First-principles data

SCAN run on tetragonal CsAuI3 perovskite in I4/mmm finished: ΔH_f = -0.84 eV/atom
revPBE run on smithsonite (ZnCO3) in No. 167 finished: ΔH_f = -1.27 eV/atom; vs experiment: formation enthalpy -1.6848 eV/atom (smithsonite, 298 K)
vdW-DF2 run on cubic PdIn in No. 221 finished: ΔH_f = -0.33 eV/atom; vs experiment: formation enthalpy -122.8 kJ/mol (powder, 320 K, liquid-tin solution calorimetry)
LAK run on LuAu2 in I4/mmm finished: ΔH_f = -0.83 eV/atom
PBE0 run on half-Heusler HfPdSn in F-43m finished: ΔH_f = -0.89 eV/atom
revPBE run on cubic SiP2 finished: ΔH_f = -0.10 eV/atom
r2SCAN+D4 run on tetragonal Mn7SiO12 in No. 142 finished: ΔH_f = -2.30 eV/atom; vs experiment: formation enthalpy -4260 kJ/mol (braunite, 298.15 K)
DFT (r2SCAN) run on tetragonal YVO4 in No. 141 finished: ΔH_f = -3.27 eV/atom
HSEsol run on zincblende GaP in No. 216 finished: ΔH_f = -0.51 eV/atom; vs experiment: formation enthalpy -103.2 kJ/mol (298 K, tin solution calorimetry)
BEEF-vdW run on monoclinic K2Si2O5 in No. 9 finished: ΔH_f = -2.54 eV/atom; vs experiment: formation enthalpy -2508.7 kJ/mol (monoclinic, 298 K)
optB86b-vdW run on orthorhombic Tl2Cu2SnS4 in No. 72 finished: ΔH_f = -0.35 eV/atom
optB88-vdW run on α-Cs3Sb2Cl9 in P321 finished: ΔH_f = -1.68 eV/atom